Simulation summary

When γ-FeO(OH) (space group Cmc2₁) is calculated with r2SCAN+rVV10, the largest atomic magnetic moment is 3.81 μB, the volume magnetization μ0M is 0.00 T and the lowest energy among non-FM spin configurations, referenced to FM is -178 meV per magnetic atom. Experiment gives FeO(OH) (Pnma) an ordered moment of 3.64 μB (for Fe, 64.8 K, neutron powder diffraction). Experiment gives FeO(OH) (goethite, Pnma) a saturation magnetisation of 0.0025 T (weak moment from uncompensated spins at vacancies). When CuTeCl5 (space group P4/n) is calculated with r2SCAN+U+rVV10, the formation enthalpy is -0.68 eV per atom.